Computed values

## Na<sub>2</sub>InAlS<sub>4</sub> in I-4, No. 82
vdW-DF3-opt2 results
volume: 24 Å³ per atom

## BaCa<sub>3</sub>Mg<sub>4</sub>Sb<sub>4</sub>H<sub>4</sub> in I4mm, No. 107
PET-OMAD-S (machine-learned potential) results
elastic constant C44: 26.92 GPa
Poisson's ratio (Hill average): 0.255
longitudinal speed of sound in a polycrystal: 4.103 km/s
transverse speed of sound in a polycrystal: 2.354 km/s
elastic Debye temperature: 280.5 K

## Rb2AuI3Br2 in P-1
HSE results
volume: 43 Å³ per atom

## SrAl2O4 in P21, -1% biaxial strain in the (100) plane
rigid-ion Morse (force field) results
volume: 13 Å³ per atom
experimental value: unstrained SrAl2O4 (P21): volume = 13.71 Å³/atom (diffraction)